DFT results

- PtNiGeSi in #6, biaxially strained by +1.2% in the (001) plane: GGA-PBE density of electronic states g(E) within roughly 0.2 eV on either side of the Fermi level 0.350 states/eV per atom, ΔE vs. the undeformed cell 2.810 meV/atom, avg. in-plane stress (+ = tension) 2.576 GPa
- CoPtGeSi in #6: PET-OMat-S (machine-learned potential) lowest ω_opt(Γ) (< 0 if imaginary) 74.54 cm-1
- BaCaTi2O6 in #123, biaxially strained by -2.4% in the (110) plane: GGA-PBE unit cell dimension a 3.935 Å, lattice constant c 7.700 Å, volumetric mass density 5.145 g/cm3, avg. NN distance r_NN 2.086 Å, min. Ti–1NN distance 1.868 Å, distance from titanium to the furthest atom in its first coordination sphere 1.982 Å
- zinc-blende GaN in F-43m, at 4.5 GPa: LAK (remark: without LO-TO splitting) maximum zone-center phonon frequency (no LO-TO splitting) 570 cm-1 [experimental value: GaN (F-43m) at ambient pressure: highest zone-centre phonon 552 cm⁻¹]
- O3-type NaCrS2, biaxially strained by -3% in the (0001) plane: B3LYP magnetic moment 0.75 μ_B/atom
- LuAg2FeO4 in #12: WC maximum local spin moment 3.924 μB
- Cd2ZnSSe2 in #8, under biaxial strain of +2% in the (100) plane, other dimensions fixed: Stillinger-Weber (force field) ΔE vs. the undeformed cell 8.824 meV/atom, avg. in-plane stress (+ = tension) 2.743 GPa
- HfZrMo2O8 in #10: GGA-PBE volumetric mass density 7.686 g/cm3, avg. NN distance r_NN 2.160 Å, unit cell dimension a 6.147 Å, b 3.549 Å, lattice constant c 6.188 Å, ∠(a, c) of the conventional cell 109.3 degrees
- SnReS2Se2 in P3m1: GGA-PBE density of electronic states g(E) within roughly 0.4 eV on either side of the Fermi level 0.475 states/eV per atom
- Al2PAs in #160: r2SCAN meta-GGA (remark: doubtful: it includes the strain energy of another functional's geometry) ΔH_f -0.68 eV atom⁻¹
- NbMoRuCo in #47, under biaxial strain of +1% in the (100) plane, other dimensions fixed: GGA-PBEsol density of electronic states g(E) within roughly 0.2 eV on either side of the Fermi level 1.097 states/eV per atom, ⟨v_F⟩ 4.357 10⁵ m/s, ΔE vs. the undeformed cell 4.410 meV/atom, avg. in-plane stress (+ = tension) 5.203 GPa
- wolframite-type MnReO4: PBE+U cell volume per atom 11.9 Å³/atom
- GaAl2BN4 in #25: GGA-PBEsol static relative permittivity 12.1
- InGaAlAs3 in #25, -0.75% [001] uniaxial strain: GGA-PBEsol cell volume per atom 24.5 Å³/atom
- GaAlNAs in #25: r²SCAN+rVV10 density of electronic states g(E) within roughly 0.2 eV on either side of the Fermi level 0.133 states/eV per atom
- MgZnO2 in P3m1: GGA-PBE computed smallest valence-to-conduction band gap at the same k-point 1.717 eV [experimental value: MgZnO2 (alloy, P63mc): band gap 4.5 eV (film)]
- Hf3CrN4 in #221: GGA-PBE cell volume per atom 11.3 Å³/atom
- HGaO2 in #205: GGA-PBE cell volume per atom 7.8 Å³/atom [experimental value: HGaO2 (Pnma): volume 8.19 Å³/atom (diffraction)]
- WS2 in #227: TPSS (remark: doubtful: it includes the strain energy of another functional's geometry) ΔH_f -0.38 eV atom⁻¹ [experimental value: WS2 (P63/mmc): formation enthalpy -0.8962 eV/atom (thermochemical tables)]
- Ti3VB4 in Pm, +3% biaxial strain in the (001) plane, other dimensions held: GGA-PBE density of electronic states g(E) within roughly 0.2 eV on either side of the Fermi level 0.548 states/eV per atom, ΔE vs. the undeformed cell 29.55 meV/atom, avg. in-plane stress (+ = tension) 14.45 GPa
- BN in P-6m2, +2% biaxial strain in the (0001) plane, other dimensions held: GFN1-xTB (tight binding) lowest ω_opt(Γ) (< 0 if imaginary) 14.06 cm-1
- SiGe5N8 in #6, under biaxial strain of +1.5% in the (010) plane, other dimensions fixed: BLYP effective mass of electrons 0.28 m₀
- TaGeSi in #107: GGA-PBE N(E_F) 0.283 states/eV per atom, ⟨v_F⟩ 7.800 10⁵ m/s
- antifluorite Li2Se: MS2 computed smallest valence-to-conduction band gap at the same k-point 4.167 eV
- Ni3Ag2CuSn2 in #25, biaxially strained by +1% in the (001) plane: DFT-LDA cell volume per atom 14.2 Å³/atom
- NbRuCo2 in #25, +1% [100] uniaxial strain: GGA-PBEsol cell volume per atom 12.5 Å³/atom
- GeSSe in #156: PET-MAD-S 1.6+D3(BJ) (machine-learned potential) (remark: without LO-TO splitting) maximum zone-center phonon frequency (no LO-TO splitting) 378 cm-1
- GeSiN2 in #160: PBE+D3(BJ) lowest ω_opt(Γ) (< 0 if imaginary) 144.3 cm-1, relative permittivity ε_r (electronic contribution, averaged over directions) 6.379, direction-averaged n(0) 2.526, birefringence (n_e − n_o) -0.811
- SnSi3O8 in #12, +2% [010] uniaxial strain: rigid-ion Morse (force field) ΔE vs. the undeformed cell 3.712 meV/atom, σ (uniaxial, tension positive) 6.290 GPa
- HfZrO4 in #119: GGA-PBE lowest ω_opt(Γ) (< 0 if imaginary) 127.2 cm-1, relative permittivity ε_r (electronic contribution, averaged over directions) 4.258, direction-averaged n(0) 2.063, birefringence (n_e − n_o) -0.034
- monoclinic NiWO4, alternating spin-up and spin-down (001) planes: SCAN (remark: doubtful: it includes the strain energy of another functional's geometry) total energy relative to the FM-initialised calculation -5.83 meV per Ni atom
- CdHgBr2I2 in #115, biaxially strained by +3% in the (001) plane: PBE+D3(BJ) ΔE vs. the undeformed cell 3.280 meV/atom, avg. in-plane stress (+ = tension) 0.477 GPa